| formula | symmetry | system | measured | theory | result |
|---|---|---|---|---|---|
| rhombohedral Co3Al3Cr2O12 | No. 148 | - | - | r2SCAN+U | ΔEf -2.3 eV atom⁻¹ |
| monoclinic Li6NBr3 | No. 14 | - | - | r2SCAN | D_calc 2.77 g cm⁻³; E_hull (compound itself excluded from the hull) 17 meV per atom; atomization energy per atom 3.05 eV atom⁻¹ |
| post-perovskite CaPtO3 | - | - | - | r2SCAN | ΔEf -1.8 eV atom⁻¹ |
| ThGe2O6 | C2/m | - | - | r2SCAN | D_calc 7.06 g cm⁻³; E_hull (compound itself excluded from the hull) 60 meV per atom; atomization energy per atom 5.97 eV atom⁻¹ |
| tetragonal TmTaIr6 | No. 123 | - | - | r2SCAN | cell volume per atom 15 Å³/atom |
| Na2LiCuTe2 | R3m | - | - | r2SCAN | ΔEf -0.8 eV atom⁻¹ |
| tetragonal rubidium ferrite (RbFeO2) | No. 122 | - | - | HSE06 | calculated minimum vertical gap between the valence and conduction bands 4.80 eV; D_calc 4.21 g cm⁻³ |
| rhombohedral CsBiTe2 | No. 166 | - | - | HSEsol | cell volume per atom 39 Å³/atom |
| monoclinic Fe2Se3S | No. 6 | compare: mixture | - | BEEF-vdW | DFT formation energy E_form (BEEF-vdW) -0.282 eV atom⁻¹; Bayesian error estimate for the energy of formation (BEEF-vdW) 0.118 eV atom⁻¹; uncertainty in the energy above the competing-phase mixture 3 meV per atom; fraction of the ensemble in which it is lower in energy than the mixture of competing phases 0.0 % |
| hexagonal GdRh6Sb4 | No. 187 | - | - | r2SCAN | calculated electronic band gap 0.0 eV |
| orthorhombic calcium perchlorate (Ca(ClO4)2) | No. 70 | - | Ca(ClO4)2 (Pbca): formation enthalpy = -176.09 kcal/mol (298 K) | r2SCAN+rVV10 | ΔEf -0.7 eV atom⁻¹ |
| Ta2MnFe | P4/mmm | - | - | r2SCAN | ΔEf -0.1 eV atom⁻¹ |
| monoclinic lithium metaborate (LiBO2) | No. 14 | - | optical gap = 7.56 eV (vacuum-UV transmission cutoff) | HSE06 | calculated minimum vertical gap between the valence and conduction bands 7.74 eV |
| GaO(OH) | I41md | - | GaO(OH) (Pnma): formation enthalpy = -705.1 kJ/mol (powder, from solubility measurements and heat-capacity entropy) | r2SCAN | ΔEf -1.6 eV atom⁻¹ |
| trigonal SrIrTcO6 | No. 163 | - | - | r2SCAN | maximum local magnetic moment 0.91 μB; spontaneous magnetization 0.00 T; magnitude of the spin polarisation P at the Fermi energy 100 % |
| K2PdBrF3 | Pmc21 | - | - | derived from G₀W₀@HSE06 | G0W0 correction to the HSE06 band gap 2.25 eV |
| orthorhombic CsAuHg | No. 63 | - | - | PBE | total magnetic moment per atom 0.0 μB/atom |
| Zr5MnSb3 | P-62m | - | - | r2SCAN | maximum local magnetic moment 3.38 μB; spontaneous magnetization 0.00 T; magnitude of the spin polarisation P at the Fermi energy 0.0 % |
| orthorhombic Bi8O9Se3 | No. 44 | - | - | PBEsol | ΔEf -1.0 eV atom⁻¹ |
| monoclinic Y4AsP2 | No. 15 | - | - | r2SCAN | Fermi-level density of states 0.372 per eV per atom |
| tetragonal BaGd2PdO5 | No. 127 | - | - | r2SCAN | ΔEf -2.9 eV atom⁻¹ |
| monoclinic InIr3S6 | No. 7 | - | - | r2SCAN | bulk modulus 151 GPa |
| Zr2PTe2 | R-3m | - | - | r2SCAN | bulk modulus 33 GPa |
| K2FeGeTe4 | I-42m | - | - | r2SCAN | calculated minimum vertical gap between the valence and conduction bands 0.51 eV |
| monoclinic SrIrO4 | No. 13 | - | - | r2SCAN | maximum local magnetic moment 0.86 μB; spontaneous magnetization 0.00 T; FM stabilisation energy against the most favourable competing order -232 meV per magnetic atom |
| monoclinic Hg2AuGaO4 | No. 10 | - | - | r2SCAN | D_calc 10.20 g cm⁻³; E_hull (compound itself excluded from the hull) 103 meV per atom; atomization energy per atom 3.10 eV atom⁻¹ |
| tetragonal SrLaTiMoO6 | No. 82 | - | - | r2SCAN | D_calc 6.20 g cm⁻³; atomization energy per atom 6.44 eV atom⁻¹ |
| rhombohedral Ba2BiI | No. 166 | - | - | r2SCAN | cell volume per atom 47 Å³/atom |
| rhombohedral EuSi(BO3)2 | No. 148 | - | - | r2SCAN+U, with Eu²⁺ and U = 5 eV | r2SCAN+U band gap including 4f electrons 3.61 eV |
| monoclinic CsNaPbO3 | No. 15 | - | - | r2SCAN+rVV10 | ΔEf -1.4 eV atom⁻¹ |
| GdMnB4 | Cmmm | - | - | r2SCAN | total magnetic moment per atom 0.8 μB/atom |
| rhombohedral K2Ni3Te4 | No. 166 | - | - | HSE06 | calculated minimum vertical gap between the valence and conduction bands 1.35 eV |